DFT results

## cubic Nb<sub>3</sub>S in Pm-3n, cubic
GGA-PBEsol results
volume per atom: 15.7 Å^3/atom

## NbHfSTe3 in P3m1, trigonal
rVV10 results
volume per atom: 27.3 Å^3/atom

## Pb2LaNbO6 in C2/m
GGA-PBEsol results
calculated E<sub>g</sub> (direct): 1.927 eV

## α-tin, +1.5% [001]/[110] shear strain
OFR2 results
density of electronic states g(E) within roughly 0.2 eV on either side of the Fermi level: 0.038 states/eV per atom
strain energy: 1.305 meV/atom
stress in shear: 0.416 GPa

## 1T-platinum disulfide, +2.25% [1-100]/[0001] shear strain
rMGGAC results
calculated energy gap: 1.08 eV
experiment: unstrained PtS2 (P-3m1): band gap 0.95 eV

## tetragonal BaBrF in P4/nmm, tetragonal, keeping the BaFCl lattice
TPSS results
calculated energy gap: 4.74 eV
experiment: unstrained BaBrF (P4/nmm): band gap 8.3 eV (excitation spectrum threshold)

## CaPdSn2 in Cmcm, at 2 GPa
PBEsol+DMFT results
largest persistent d-electron local moment in the paramagnet: 0.000 Bohr magnetons
largest instantaneous d-shell magnetic moment: 0.659 Bohr magnetons
quasiparticle mass enhancement 1/Z: 1.004

## triclinic C<sub>6</sub>H<sub>8</sub>N<sub>10</sub>O<sub>10</sub> in P-1, triclinic, +1% biaxial strain parallel to (001)
rVV10 results
remark: doubtful
orientationally averaged effective hole mass (harmonic average): 2.819 m₀

## tetragonal Au<sub>3</sub>Pt<sub>4</sub>Si in P4/mmm, tetragonal, under 9 GPa pressure
HLE17 results
density of electronic states g(E) within roughly 0.2 eV on either side of the Fermi level: 0.341 states/eV per atom

## trigonal ordered Cd<sub>0.5</sub>Hg<sub>0.5</sub>S<sub>0.5</sub>Se<sub>0.5</sub> in P3m1, trigonal
GGA-PBEsol results
C44: 12.42 GPa
Poisson's ratio from the Hill-averaged bulk and shear moduli: 0.376
v<sub>L</sub> (polycrystal): 3.392 km/s
polycrystalline shear wave velocity: 1.513 km/s
Debye temperature (elastic): 169.7 K

## hexagonal Ba<sub>6</sub>BiInSb in P-6, hexagonal
HSE12s results
calculated energy gap: 0.00 eV

## monoclinic AlCo<sub>2</sub>NiPt<sub>2</sub> in C2/m, monoclinic, ε_[001] = -1.5%, uniaxial
PET-OMat-S (machine-learned potential) results
volume per atom: 12.9 Å^3/atom

## cubic Cl<sub>6</sub>GeSr in Fm-3m, cubic
PBEsol+D3(BJ)-ATM results
remark: without LO-TO splitting
maximum zone-center phonon frequency (no LO-TO splitting): 346 cm^-1

## cubic tantalum monoboride in Fm-3m, cubic, keeping the TaC lattice
AM05 results
C44: 152.7 GPa
Poisson's ratio from the Hill-averaged bulk and shear moduli: 0.253
v<sub>L</sub> (polycrystal): 6.726 km/s
polycrystalline shear wave velocity: 3.865 km/s
Debye temperature (elastic): 576.1 K

## Pt2Si3 in P63/mmc, -0.5% uniaxial strain along [11-20]
GGA-PBEsol results
volume per atom: 15.8 Å^3/atom

## tetragonal NiPt<sub>6</sub>Ru in P4/mmm, tetragonal, keeping the RuIr<sub>6</sub>Ni lattice
HSE results
remark: doubtful
magnetic moment per atom: 0.68 μ_B/atom

## rhombohedral ordered Mg<sub>0.25</sub>Cd<sub>0.75</sub>S<sub>0.5</sub>Se<sub>0.5</sub> in R-3m, rhombohedral
GGA-PBEsol results
volume per atom: 20.4 Å^3/atom

## VSi7C8 in P3m1
PBEsol+DMFT results
largest persistent d-electron local moment in the paramagnet: 0.262 Bohr magnetons
largest instantaneous d-shell magnetic moment: 1.692 Bohr magnetons
quasiparticle mass enhancement 1/Z: 1.209

## monoclinic CdPbSn<sub>4</sub>Te<sub>6</sub> in P2/m, monoclinic, under 6 GPa pressure
MACE-MPA-0 (machine-learned potential) results
volume per atom: 28.9 Å^3/atom

## rhombohedral Ga<sub>7</sub>P<sub>5</sub>Sb<sub>2</sub> in R3m, rhombohedral, keeping the In<sub>7</sub>P<sub>5</sub>Sb<sub>2</sub> lattice
r²SCAN results
mean nearest-neighbor separation: 2.558 Å
average nearest-neighbor distance at the 4-coordinate Ga site: 2.641 Å

## orthorhombic AlMo<sub>5</sub>Ti in Fmm2, orthorhombic
r2SCAN-L results
density of electronic states g(E) within roughly 0.2 eV on either side of the Fermi level: 0.724 states/eV per atom

## trigonal ordered PtS<sub>0.6</sub>Se<sub>1.2</sub>Te<sub>0.2</sub> in P3m1, trigonal, +1.5% biaxial strain parallel to (0001)
rev-vdW-DF2 results
density of electronic states g(E) within roughly 0.4 eV on either side of the Fermi level: 0.295 states/eV per atom
strain energy: 4.865 meV/atom
⟨σ<sub>∥</sub>⟩ (tension positive): 2.574 GPa

## hexagonal ordered Nb<sub>2</sub>In<sub>0.5</sub>Al<sub>0.5</sub>C in P-6m2, hexagonal
PET-OMat-S (machine-learned potential) results
ΔE<sub>f</sub>: -0.49 eV per atom

## monoclinic C<sub>3</sub>H<sub>3</sub>BrN<sub>2</sub>O<sub>3</sub> in P2<sub>1</sub>/m, monoclinic, +1% biaxial strain parallel to (001)
r2SCAN+D3(BJ) results
remark: doubtful
orientationally averaged effective hole mass (harmonic average): 2.895 m₀